Computed values

Q: What does hybrid DFT (HSE06) give for hexagonal Ta2AlB (P6_3/mmc, hexagonal)?
A: The computed band gap is 0.00 eV.

Q: What does HSE06+D3 give for triclinic PdS2Cl6 (P-1, triclinic) (pressure: 1 GPa)?
A: The computed band gap is 3.00 eV.

Q: What does optB86b-vdW give for monoclinic B3AsPSb (Cm, monoclinic)?
A: The computed band gap is 0.69 eV.

Task: estimate the DFT-PBEsol result for tetragonal AgAlSiTe4 (I-4, tetragonal).
Answer: computed band gap 0.92 eV

Task: estimate the HSE03 result for trigonal ReSeTe (P3m1, trigonal) (fixed CrSeTe cell).
Answer: computed band gap 0.00 eV

Q: What does DFT (r2SCAN) give for monoclinic ordered Ge0.875Sn0.125 (Cm, monoclinic)?
A: The computed band gap is 0.00 eV.
In experiments on Ge0.875Sn0.125 (alloy, Fd-3m), the band gap is 0.49 eV (film, 4 K, photoluminescence peak).

Task: estimate the GW (G0W0@PBE) result for β-Li3Sb.
Answer: computed band gap 1.40 eV
Experimentally, Li3Sb (Fm-3m) has a band gap of 1.25 eV (β).

Q: What does hybrid DFT (HSE06) give for tetragonal TaAg2Ga3 (P4mm, tetragonal) (fixed TaAg2Al3 cell)?
A: The computed band gap is 0.00 eV.

Q: What does DFT-PBEsol give for Zr2Ni2AlSb (I-42d)?
A: The computed band gap is 0.46 eV.

Q: What does DFT-PBEsol give for tetragonal BiAlO3 (P4mm, tetragonal)?
A: The computed band gap is 1.84 eV.

Task: estimate the GW (G0W0@HSE06) result for tetragonal Ba2MgTe2Cl2 (I4/mmm, tetragonal).
Answer: computed band gap 3.04 eV

Task: estimate the hybrid DFT (HSE06) result for V5Au (Cmmm).
Answer: computed band gap 0.00 eV